DFT results

## ScGeO(100) slab (P4/nmm), 7.4 Å thick layer
r2SCAN results
surface energy: 1.16 J m-2

## BiCuSr (P4/nmm), yttrium dopant on a strontium site, on 1 of 8 sublattice sites
r2SCAN results
a-axis length: 4.749 angstrom
lattice parameter c: 7.133 angstrom
average of the 10 shortest interatomic distances from the doping site: 3.228 angstrom
atomic volume change ΔΩ/Ω0: -1.606 %

## CuRh₂Nb (P4/mmm), neutral interstitial boron, 32-atom supercell
GAM results
D(E) averaged from about 0.4 eV below to about 0.4 eV above EF: 0.667 states/eV per atom

## Ni₈Co₄Fe(100) slab (C2/m), 3.9 Å thick layer
PBEsol results
net magnetic moment μ: 1.23 μB per atom

## ZnAg₂Ca₃(101) slab (P4/mmm), 6.9 Å thick layer
HSE06 results
remark: doubtful: it includes the strain energy of another functional's geometry
surface energy: 0.74 J m-2

## Bi₂O₂Se (C2/c)
PBEsol results
lowest zone-center optical phonon frequency (negative if imaginary): 49.48 cm-1

## La₂SrO₄ (Fd-3m)
HSE12 results
calculated widest band gap in the vicinity of the Fermi level: 5.585 eV
calculated energy gap between occupied and unoccupied states: 5.585 eV

## δ′-NbN, fluorine dopant on a nitrogen site, 25% F substitution
rMGGAC results
D(E) averaged from about 0.4 eV below to about 0.4 eV above EF: 0.512 states/eV per atom

## In₂ZnBa₅(010) slab (Pbam), 14.1 Å thick layer
PBEsol results
calculated E_gap: 0.00 eV

## rhombohedral Bi₂Se₃ (R-3m), iodine dopant on a selenium site (3-fold site), on 1 of 21 sublattice sites
LDA results
remark: doubtful: it includes the strain energy of another functional's geometry
energy of substitution: -0.18 eV

## Ti₅Ge₂Sb (I4/mcm), neutral native titanium interstitial, supercell size: 32 atoms, reference: pure elements
LDA results
remark: doubtful: it includes the strain energy of another functional's geometry
E_form: 2.21 eV

## Al₅GaIn₂N₈ (Cm), neutral native gallium interstitial, 32-atom supercell
r2SCAN results
largest displacement of a host atom: 0.837 angstrom

## Pt₂Sn₂TaSe₁₀ (P-3m1), neutral tantalum-on-platinum antisite defect, 45-atom supercell
r²SCAN+D3(BJ) results
average nearest-neighbor outward relaxation at the defect site: 0.074 angstrom
largest displacement of a host atom: 0.360 angstrom

## AgRu₂Y₄(0001) slab (R-3m), 7.7 Å thick layer
r2SCAN results
mean NN distance: 2.977 angstrom
film thickness measured between the outermost atomic centers: 6.064 angstrom
minimum atomic pair distance r_min: 2.942 angstrom

## InSb5Te9 (Cm), Br substituting for Te (site 4 of 9), 5.56% Br
r²SCAN+D3(BJ) results
a-axis length: 20.81 angstrom
lattice constant b: 4.257 angstrom
lattice parameter c: 14.27 angstrom
average of the 3 shortest interatomic distances from the doping site: 3.114 angstrom
atomic volume change ΔΩ/Ω0: 0.271 %

## La₅SiTe₄(110) slab (I4/m), 14.2 Å thick layer
r²SCAN+SOC results
remark: doubtful: it includes the strain energy of another functional's geometry
surface energy: 0.60 J m-2

## eulytine (Bi₄Si₃O₁₂), zinc dopant on a silicon site, on 1 of 6 sublattice sites
DD-r²SCANH results
calculated widest band gap in the vicinity of the Fermi level: 4.669 eV
calculated energy gap between occupied and unoccupied states: 0.977 eV
cell spin magnetic moment: 2 Bohr magnetons
maximum local spin moment: 0.158 Bohr magnetons
experimental value: undoped Bi4Si3O12 (I-43d): optical gap = 4.35 eV (single crystal, transmission cut-off wavelength)

## NbZr₄C₄ (I4/m), hafnium dopant on a zirconium site, on 1 of 16 sublattice sites
HISS results
D(E) averaged from about 0.4 eV below to about 0.4 eV above EF: 0.349 states/eV per atom

## Ni₃PdGeSi₃ (R3), zinc dopant on a palladium site, on 1 of 4 sublattice sites
PET-OMAD-S (machine-learned potential) results
energy of substitution: 1.95 eV

## InTi₃ (Pmmn)
PBEsol results
volume: 17.5 Å3/atom

## MoCr₅ZrP₄ (Amm2)
AM05 results
D(E) averaged from about 0.4 eV below to about 0.4 eV above EF: 1.014 states/eV per atom
spin polarization around the Fermi energy: 10.75 %
maximum local spin moment: 0.479 Bohr magnetons

## AgLa₄Mg₃ (P4/mmm), neutral missing lanthanum atom (14-fold site), supercell size: 32 atoms, reference: pure elements
r2SCAN results
E_form: 1.46 eV

## WYO₄(010) slab (Cmmm), 10.3 Å thick layer
r2SCAN results
calculated E_gap: 0.00 eV

## Ga₂Mg₆N(111) slab (Fm-3m), 9.9 Å thick layer
r2SCAN results
workfunction: 3.78 eV